Task: estimate the r2SCAN meta-GGA result for thiospinel Rh₂CuS₄.
Answer: mass per unit volume 5.61 g/cc, energy relative to competing phases -46 meV per atom, cohesive energy 4.38 eV atom⁻¹ and total DOS at the Fermi energy 0.75 per eV per atom
When it is measured, the density is 5.48 g/cm³ (cuprorhodisite).

Task: estimate the r2SCAN meta-GGA result for BiO2 (Fm-3m).
Answer: theoretical bandgap energy 0.00 eV
As measured, BiO2 (monoclinic, C2/c) has an optical gap of 2.0 eV (powder, UV-Vis diffuse reflectance).

Q: What does HSE06 hybrid DFT give for Zn₃P₂F₂ (P2, #3)?
A: The theoretical min. direct gap is 1.88 eV.

Task: estimate the r²SCAN+U result for MnCoF₄ (R3̄m, #166).
Answer: mean atomic volume 10.9 Å³/atom

Task: estimate the r2SCAN meta-GGA result for VInO₄ (I4₁/a, #88) (remark: without LO-TO splitting).
Answer: highest Γ-point phonon frequency 833 cm-1
Experiment gives VInO4 (Cmcm) a highest zone-centre phonon of 918 cm⁻¹ (Raman).

Task: estimate the DFT (PBEsol) result for La2URu3 (P63/mmc).
Answer: formation energy -0.37 eV atom⁻¹

Q: What does r²SCAN+rVV10 give for AlHSe (P3m1, #156)?
A: The formation energy is -0.53 eV atom⁻¹.

Task: estimate the r2SCAN meta-GGA result for SnHgDy₂ (Fm3̄m, #225).
Answer: formation energy -0.64 eV atom⁻¹

Q: What does HSE06 hybrid DFT give for MoLiAsO₆ (R3, #146)?
A: The theoretical bandgap energy is 3.20 eV.

Task: estimate the r²SCAN+rVV10 result for Ga₂Mg₃Si₃N₈ (P4̄, #81).
Answer: mass per unit volume 3.97 g/cc, energy relative to competing phases 51 meV per atom and cohesive energy 5.21 eV atom⁻¹

Q: What does a constant relaxation time in r²SCAN with spin-orbit coupling give for BiPbCs (Imm2, #44)?
A: The intrinsic (undoped) thermoelectric power at 600 K is -117 μV K⁻¹, the Seebeck coefficient at 600 K and an electron concentration of 10²⁰ cm⁻³ in the constant relaxation time approximation is -213 μV K⁻¹ and the S (p-type, 10²⁰ cm⁻³, 600 K, constant τ) is 249 μV K⁻¹.

Q: What does r2SCAN meta-GGA give for Li3BeAsS (P4/nmm)?
A: The low-frequency dielectric constant is 21.2.

Q: What does r2SCAN meta-GGA give for PaYO₄ (I4₁/amd, #141)?
A: The mean atomic volume is 12.9 Å³/atom.

Q: What does HSE06 hybrid DFT give for Zn₂NF (Pmc2₁, #26)?
A: The theoretical min. direct gap is 2.52 eV.

Q: What does r2SCAN meta-GGA give for LuGa2 (Imma)?
A: The mean atomic volume is 18.9 Å³/atom.

Q: What does r2SCAN meta-GGA give for AlCuMg (Cmcm, #63)?
A: The mean atomic volume is 15.5 Å³/atom.

Q: What does HSE06 hybrid DFT give for In₂SrO₄ (Fd3̄m, #227)?
A: The low-frequency dielectric constant is 9.5.
When In2SrO4 (Pnma) is measured, the static permittivity is 11.2 (polycrystal, infrared reflectivity).

Task: estimate the r2SCAN meta-GGA result for reedmergnerite (NaSi₃BO₈) (remark: without LO-TO splitting).
Answer: highest Γ-point phonon frequency 1176 cm-1

Task: estimate the r2SCAN meta-GGA result for Pb₂InTl (R3̄m, #166).
Answer: energy relative to competing phases 10 meV per atom and total DOS at the Fermi energy 0.41 per eV per atom

Task: estimate the DFT (PBEsol) result for Ga₃V (I4/mmm, #139).
Answer: minimum eigenvalue of the electron-phonon resistivity tensor ρ_e-ph at 300 K 25.20 μΩ·cm, resistivity anisotropy ρ_max/ρ_min 1.23, resistivity due to phonon scattering at 77 K, calculated with Ziman's formula 2.87 μΩ·cm, temperature coefficient of the phonon-limited resistivity at 300 K 0.39 % per K, Drude transport lifetime τ_tr at T = 300 K 63.6 fs and Drude plasma frequency ω_p from PBEsol 1.64 eV

Q: What does r2SCAN meta-GGA give for Re3Os (P63/mmc)?
A: The mass per unit volume is 21.44 g/cc, the energy relative to competing phases is -7 meV per atom, the cohesive energy is 7.75 eV atom⁻¹ and the total DOS at the Fermi energy is 0.71 per eV per atom.

Task: estimate the the Bethe-Salpeter equation (on r²SCAN's bands) result for SrH₃F₅ (Cmce, #64).
Answer: total oscillator strength f_tot of the first bright exciton 0.91 per nm³, energy of the lowest singlet exciton relative to the lowest triplet 139.2 meV, oscillator strength of the first bright exciton along its strongest polarization direction 2.7 per nm³, lowest singlet exciton binding energy from the Bethe–Salpeter equation 2.162 eV, energy offset ΔE of the lowest optically bright exciton from the lowest singlet state 603 meV and E(first non-dark singlet) − E(S_1) 603 meV

Q: What does r2SCAN meta-GGA give for Sn₂AuCs₂ (Cmcm, #63)?
A: The solar absorptivity of a planar surface is 56 %, the plasmonic figure of merit −ε′/ε″ at 555 nm is 0.00, the optical reflectivity at a wavelength of 555 nm is 45 %, the visible light transmittance of a film 10 nm thick is 41 % and the reflectance difference between polarizations at 555 nm is 42 points.

Task: estimate the r²SCAN+rVV10 result for MoPbO₄ (P4/nbm, #125).
Answer: mass per unit volume 6.95 g/cc, energy relative to competing phases 43 meV per atom and cohesive energy 5.38 eV atom⁻¹
In experiments on MoPbO4 (wulfenite, I41/a), the density is 6.92 g/cm³ (298 K).

Task: estimate the r2SCAN meta-GGA result for La₂O₂Te (P3̄m1, #164).
Answer: net magnetic moment μ 0.00 μB per atom

Q: What does DD-r²SCANH with spin-orbit coupling give for TiZn₂O₄ (P4₁22, #91)?
A: The DD-r²SCANH E_g(min. direct) − E_g(fundamental) is 0.00 eV.

Task: estimate the HSE06 hybrid DFT result for HgSnB₂O₆ (R3̄, #148).
Answer: theoretical min. direct gap 3.81 eV

Task: estimate the the Wannier-Mott model (on r²SCAN's masses and permittivity) result for CdHgGeTe₄ (I4̄, #82).
Answer: exciton radius in the hydrogenic Wannier-Mott model 91.9 Å and E_b (Wannier-Mott) 0.007 eV

Task: estimate the at 0 K, r²SCAN result for low quartz (SiO₂).
Answer: largest clamped electro-optic coefficient 0.30 pm/V, maximum clamped n³r/ε (ε along the applied field) 0.25 pm/V and clamped n³r along the optimal direction 1.1 pm/V

Task: estimate the HSE06 hybrid DFT result for Hg₂OCl (C2/m, #12).
Answer: theoretical bandgap energy 2.35 eV

Q: What does r²SCAN+D4 give for AgIO3 (Pbca)?
A: The mean atomic volume is 14.8 Å³/atom.
Experimentally, AgIO3 (Pca21) has a volume of 15.94 Å³/atom (diffraction).

Q: What does r²SCAN+rVV10 give for TlI (Cmcm, #63)?
A: The mass per unit volume is 7.20 g/cc, the energy relative to competing phases is -172 meV per atom and the cohesive energy is 2.63 eV atom⁻¹.
As measured, TlI (Cmcm) has a density of 7098 kg/m³, or 7.098 g/cm³ (288 K) and a cohesive energy of 425 kJ/mol (heats of formation).